Computed values

When RuZrHf2N4 [P-6m2] is calculated with PBEsol (remark: without LO-TO splitting), the top optical phonon is 636 cm-1. When Ni2MoP2 [P-3m1] is calculated with PBEsol, the shear modulus (Hill average) is 70.77 GPa, the Young's modulus (Hill average) is 191.3 GPa, the elastic constant C11 is 317.8 GPa, the elastic constant C12 is 173.9 GPa, the elastic constant C13 is 162.1 GPa and the elastic constant C33 is 298.4 GPa. When antiperovskite ZnNi3C (biaxially strained by +0.8% in the (001) plane) is calculated with PBEsol+DMFT, the largest lasting moment of a d shell in the paramagnet is 0.096 μB, the largest instantaneous moment of a d shell is 1.023 μB and the mass enhancement of the quasiparticles is 1.328. When Zn2BaO3 [Immm] is calculated with rigid-ion Morse (force field) (remark: doubtful: it relaxed to a cell whose proportions differ from the given one's by over 8%), the lowest optical phonon at the zone centre (negative if imaginary) is 101.4 cm⁻¹. We ran PBEsol on Sc6Sn2SiTe3 [C2/m] and found that its lowest optical phonon at the zone centre (negative if imaginary) is 65.36 cm⁻¹. We ran rMS-RPBEl on Cu3AsS4 [P-43m] (biaxially strained by +1.6% in the (001) plane) and found that its volume is 18.9 Å³/atom. Experiment gives unstrained Cu3AsS4 (Pmn21) a volume of 18.46 Å³/atom (diffraction). We ran r2SCAN on Heusler GaFe2Cr (remark: doubtful) and found that its net moment is 1.19 μB/atom. Measurements on GaFe2Cr (Fm-3m) find a saturation moment per atom of 0.65 μB (L2_1). We ran LDA on KBiO2 [C2/c] (+1% biaxial strain in the (010) plane) (remark: doubtful: it relaxed to a cell whose proportions differ from the given one's by over 8%) and found that its energy relative to the unstrained cell is 1.359 meV/atom and its mean in-plane stress, positive in tension is 1.259 GPa. We ran r2SCAN on Au2MoMg [P4/mmm] and found that its energy of formation is -0.07 eV/atom. We ran MACE-MPA-0 (machine-learned potential) on ZnAgSbO4 [I-4] (remark: without LO-TO splitting) and found that its top optical phonon is 693 cm-1. When InCu2LaO4 [P-3m1] (biaxially strained by -1.5% in the (0001) plane) is calculated with HISS+SOC (remark: without LO-TO splitting), the top optical phonon is 738 cm-1. When D019 SnFe3 is calculated with r2SCAN (remark: doubtful: two programs disagree under PBEsol), the shortest distance from Fe to its first shell of neighbours is 2.477 Å.